C4H5N3 (C2/c): calculated and measured properties

Volume: calculated: r2SCAN+rVV10 8.78 Å³/atom | expt.: 9.58 Å³/atom (298 K, diffraction)